Computed values

We ran r²SCAN+rVV10, against HSE06's band edges on interstitial Ca in K3DyAs2S8 (space group #15) (remark: 4f levels left out) and found that its donor energy level below the bottom of the conduction band is 1.13 eV and its energy separation between the deepest defect level and the nearest band edge is 1.13 eV.

When BaSrV4N8 (space group #162) is calculated with a fit to the RPA's screening (on r²SCAN's bands), the range-separation parameter is 1.33 Å⁻¹.

We ran an estimate of Ce³⁺'s light (r²SCAN+U ΔSCF and a learned potential's force constants) on Y3GaO6 (space group Cmc21) and found that its predicted Stokes shift ΔS of the Ce³⁺ activator is 0.45 eV and its estimated PL linewidth of each Ce(III) doublet component at room temperature is 283 meV.

We ran r2SCAN on GaAlSb2 (space group I-42d) and found that its elastic shear modulus is 34 GPa and its Young modulus is 84 GPa.

We ran r2SCAN on KNaMg3O4 (space group #2) and found that its net spin moment is 0.00 Bohr magnetons per atom.

We ran r²SCAN+rVV10 on Y5CS4 (space group #87) and found that its average volume per atom is 20.1 A^3/atom.

When Zr36InGe17N18 (space group #187) is calculated with r2SCAN, the density is 7.07 g/cm^3, the formation energy with respect to competing phases is 141 meV per atom, the cohesive energy of the solid is 6.26 eV atom⁻¹ and the density of states at the Fermi level is 0.37 per eV per atom.

We ran PBEsol against the same mixture relaxed again on Cu3Nb2O8 (space group P-1) (compare: mixture) and found that its PBEsol energy relative to the mixture of competing phases is 65 meV per atom.

We ran r²SCAN+rVV10 on Ba2Ga7Sn (space group #99) and found that its net spin moment is 0.00 Bohr magnetons per atom.

We ran r2SCAN on ScRu2Sb (space group #225) and found that its bulk modulus is 198 GPa.

We ran PBEsol on Ir3Si2 (space group P-3m1) and found that its average volume per atom is 14.0 A^3/atom.

We ran r2SCAN on the (112) surface of D022 NbAl3 (space group #139) and found that its work function φ is 4.30 eV.